Simulation summary

[r²SCAN] ilmenite-type NiTiO3: maximum atomic magnetic moment μ_max = 1.62 μ_B, J_s = 0.00 T, magnetic energy difference ΔE = E_other − E_FM (lowest-energy other order) = -5 meV per magnetic atom; vs experiment: ordered moment = 2.3 μB (for Ni, neutron diffraction), saturation moment per atom = 0.446 μB (in a saturating field, 1.5 K, pulsed-field magnetisation)
[r2SCAN+U] monoclinic RbCrV2O7 in P2/c (remark: the magnetic order is undecided): maximum atomic magnetic moment μ_max = 2.38 μ_B, J_s = 0.25 T, magnetic energy difference ΔE = E_other − E_FM (lowest-energy other order) = 0.0 meV per magnetic atom
[r²SCAN] trigonal LaIr2O6 in P-31m: maximum atomic magnetic moment μ_max = 0.63 μ_B, J_s = 0.00 T, magnetic energy difference ΔE = E_other − E_FM (lowest-energy other order) = -7 meV per magnetic atom
[r²SCAN] tetragonal Fe3Rh in P4/mmm: maximum atomic magnetic moment μ_max = 3.13 μ_B, J_s = 2.22 T, absolute spin polarisation at the Fermi level = 35 %, magnetic energy difference ΔE = E_other − E_FM (lowest-energy other order) = 204 meV per magnetic atom; vs experiment: Fe0.75Rh0.25 (alloy): saturation moment per atom = 2.39 μB (0 K)
[r²SCAN] monoclinic RbCr3S5 in C2/m (remark: the magnetic order is undecided): maximum atomic magnetic moment μ_max = 2.77 μ_B, J_s = 0.00 T, magnetic energy difference ΔE = E_other − E_FM (lowest-energy other order) = -16 meV per magnetic atom
[r²SCAN] tetragonal MnCoGa2 in P4/mmm: maximum atomic magnetic moment μ_max = 3.32 μ_B, J_s = 0.59 T, absolute spin polarisation at the Fermi level = 14 %, magnetic energy difference ΔE = E_other − E_FM (lowest-energy other order) = 27 meV per magnetic atom; vs experiment: MnCoGa2 (Fm-3m): saturation moment per atom = 0.335 μB (5 K, magnetometry)
[r2SCAN+rVV10] tetragonal Sr4Mo3O10 in I4/mmm: maximum atomic magnetic moment μ_max = 0.83 μ_B, J_s = 0.00 T, absolute spin polarisation at the Fermi level = 0.00 %
[r2SCAN+U] cubic Ni2SiO4 in Fd-3m: maximum atomic magnetic moment μ_max = 1.70 μ_B, J_s = 0.00 T, magnetic energy difference ΔE = E_other − E_FM (lowest-energy other order) = -2.1 meV per magnetic atom; vs experiment: Ni2SiO4 (Pnma): ordered moment = 2.03 μB (for Ni, 2 K, neutron powder diffraction)
[r²SCAN] Sc3ZrO in Cm: maximum atomic magnetic moment μ_max = 0.52 μ_B, J_s = 0.00 T, absolute spin polarisation at the Fermi level = 0.00 %, magnetic energy difference ΔE = E_other − E_FM (lowest-energy other order) = -21 meV per magnetic atom
[r2SCAN+rVV10] trigonal NaNb2Te4 in P3m1 (remark: the magnetic order is undecided): maximum atomic magnetic moment μ_max = 0.13 μ_B, J_s = 0.02 T, absolute spin polarisation at the Fermi level = 31 %, magnetic energy difference ΔE = E_other − E_FM (lowest-energy other order) = 0.0 meV per magnetic atom
[r²SCAN] trigonal CaMn2P2 in P-3m1: maximum atomic magnetic moment μ_max = 3.84 μ_B, J_s = 0.00 T, magnetic energy difference ΔE = E_other − E_FM (lowest-energy other order) = -404 meV per magnetic atom; vs experiment: ordered moment = 4.2 μB (single crystal, for Mn, 6 K, single-crystal neutron diffraction)
[r²SCAN] triclinic CuV2O6 in P-1 (remark: the magnetic order is undecided): maximum atomic magnetic moment μ_max = 0.65 μ_B, J_s = 0.11 T, magnetic energy difference ΔE = E_other − E_FM (lowest-energy other order) = 0.0 meV per magnetic atom; vs experiment: ordered moment = 0.7 μB (triclinic, for Cu, 0 K, powder neutron diffraction with NMR extrapolation)